First-principles data

Q: What does HSE06@PBE give for the (100) surface of KAuS [Cmcm] (6.3 Å film)?
A: The calculated smallest direct gap is 3.067 eV.

Task: estimate the HSEsol result for the (100) surface of RbCuTe [P4/nmm] (9.4 Å film).
Answer: calculated smallest direct gap 1.489 eV

As measured, NbNO (P21/c) has a band gap of 2.1 eV (film).
Task: estimate the PBE result for the (001) surface of baddeleyite-type NbNO [P21/c] (10.2 Å film).
Answer: calculated smallest direct gap 1.607 eV

Task: estimate the HSE06@PBE result for antifluorite Li2Se.
Answer: calculated smallest direct gap 4.327 eV

Task: estimate the HSE06@PBE result for a (0 1 0)-oriented surface of Ga2AlAs3 [No. 44] (18.3 Å thick layer).
Answer: calculated smallest direct gap 1.726 eV

Task: estimate the r²SCAN+rVV10 result for SnGeSeTe [R3m].
Answer: calculated smallest direct gap 0.265 eV

Q: What does PBE+D3(BJ) give for a (11-20)-oriented surface of Al2NP [No. 160] (3.4 Å thick layer)?
A: The calculated smallest direct gap is 2.854 eV.

Experimentally, Te (P3121) has a band gap of 0.33 eV.
Q: What does HSE06 give for Te [No. 152]?
A: The calculated smallest direct gap is 0.793 eV.

Task: estimate the PBE0@PBE result for HfSiC2 [No. 160].
Answer: calculated smallest direct gap 2.790 eV

In the lab, MgZnO2 (alloy, P63mc) shows a band gap of 4.5 eV (film).
Q: What does optB88-vdW give for a (0 1 0)-oriented surface of MgZnO2 [No. 8] (5.0 Å thick layer)?
A: The calculated smallest direct gap is 2.234 eV.

Q: What does HSE06 give for PbCdS2 [No. 31]?
A: The calculated smallest direct gap is 2.163 eV.

Task: estimate the rev-vdW-DF2 result for In2TeS [No. 31].
Answer: calculated smallest direct gap 1.165 eV